Simulation summary

formula; space group; system; theory; remark; result; measured
Mg2SeTe; I-42d; +2.4% biaxial strain in the (001) plane, other dimensions held; PBEsol; -; theoretical smallest direct gap 2.029 eV; -
orthorhombic NaRbH2I4; I222; -; LDA; -; volume 32 Å³ per atom; -
hcp Au; P63/mmc; -; HISS; doubtful; mean Fermi velocity 14.96 10⁵ m/s; -
CoNiCuSn2; P3m1; +1% biaxial strain in the (11-20) plane; CHGNet 0.3.0 (machine-learned potential); -; "energy relative to the unstrained cell 0.917 meV/atom; mean in-plane stress, positive in tension 0.968 GPa"; -
tetragonal ordered LiCl0.5I0.5; I-42d; -; evGW0@PBEsol; -; theoretical smallest direct gap 6.819 eV; -
kesterite SnZnCu2Se4; -; at 1.5 GPa; r²SCAN+rVV10; -; volume 22 Å³ per atom; SnZnCu2Se4 (I-42m) at ambient pressure: volume = 22.93 Å³/atom (diffraction)
tetragonal Cu6NiRh; P4/mmm; -; LDA; -; density of states within about 0.2 eV of the Fermi level 0.733 states/eV per atom; -
orthorhombic SnCdPAs; I2_12_12_1; -1% biaxial strain in the (100) plane; N12; -; theoretical band gap 0.1 eV; -
InB4NP4; R3m; -; r²SCAN+SOC; -; energy of formation -0.4 eV per atom; -
tetragonal HgCuAgGeS4; I-4; -; PBEsol; -; energy of formation -0.3 eV per atom; -
tetragonal Al2CuNaSe4; I-4; -; LC-ωPBE; -; theoretical band gap 7.6 eV; -
MoRuNiAl; F-43m; on the lattice of TiRuNiAl; HSE06; doubtful; lowest optical phonon at the zone centre (negative if imaginary) 153.1 cm⁻¹; -
rhombohedral Ca2Sr6N4Se; R3m; +1.6% biaxial strain in the (0001) plane; AM05; -; theoretical smallest direct gap 0.499 eV; -
monoclinic Hg2Zn2Se2STe; Pm; -; r2SCAN; -; energy of formation -0.5 eV per atom; -
monoclinic As3PTe6; Pm; -; HSE06+D3(BJ); -; theoretical smallest direct gap 0.176 eV; -
tetragonal Pb2AcNaS4; I4/mmm; -; optB88-vdW; -; energy of formation -1.4 eV per atom; -
ZnSb; P-1; -; optB86b-vdW; -; theoretical band gap 0.0 eV; ZnSb (Pbca): band gap = 0.56 eV
orthorhombic Sc3Te; Cmcm; -; PBEsol; -; volume 23 Å³ per atom; -
rhombohedral ordered Mg0.5Cd0.5O; R3m; +3.6% biaxial strain in the (0001) plane, other dimensions held; PBEsol; -; theoretical band gap 0.7 eV; -
A15 IrMo3; -; -; PET-OMat-S (machine-learned potential); without LO-TO splitting; top optical phonon 265 cm⁻¹; -
Ni2Si; Fm-3m; -; r2SCAN; -; "density 6.627 g/cm³; mean distance to the nearest neighbour 2.279 Å; lattice constant a 5.263 Å; mean distance from the Ni site to its 4 nearest neighbours 2.279 Å"; Ni2Si (Pnma): density = 7.2 g/cm³ (290 K)
tetragonal AuLa2LiO2Se2; P-4m2; +0.8% biaxial strain in the (001) plane; r²SCAN+D3(BJ)-ATM; without LO-TO splitting; top optical phonon 437 cm⁻¹; -
CdBr3; C2; -; r2SCAN; doubtful: it relaxed to a cell whose proportions differ from the given one's by over 8%; static permittivity 7; -
tetragonal AsNO; P-4; -; r2SCAN; without LO-TO splitting; top optical phonon 970 cm⁻¹; -
orthorhombic AlGaNAs; Pmn2_1; -; r2SCAN; -; volume 16 Å³ per atom; -
tetragonal Co2Ti2Dy; I4/mmm; +1.5% uniaxial strain along [100], other dimensions held; PBEsol+U+SOC; doubtful: the run may have ended in a false, metastable or unconverged electronic or spin state; largest orbital moment on one atom, in size 2.183 μB; -
AgZn2GaSe4; I-42m; +2.4% uniaxial strain along [110], other dimensions held; PBEsol; -; lowest optical phonon at the zone centre (negative if imaginary) 46.83 cm⁻¹; -
monoclinic ScYCa4S6; C2/m; -; WC; -; density of states within about 0.4 eV of the Fermi level 0.334 states/eV per atom; -
orthorhombic CsH2I; Pmmn; +2.4% biaxial strain in the (001) plane; WC; -; volume 31 Å³ per atom; -
HfZrCN; P4/mmm; -; OFR2; -; theoretical band gap 0.0 eV; -
monoclinic Sn3TiTe3S5; Pm; -; rVV10; -; "mean distance from S to its 3 nearest neighbours 2.597 Å; mean distance from Te to its 3 nearest neighbours 2.992 Å"; -
tetragonal CuGdOSe; P4/nmm; +0.75% uniaxial strain along [100]; HSE06; -; net moment 1.8 μB per atom; -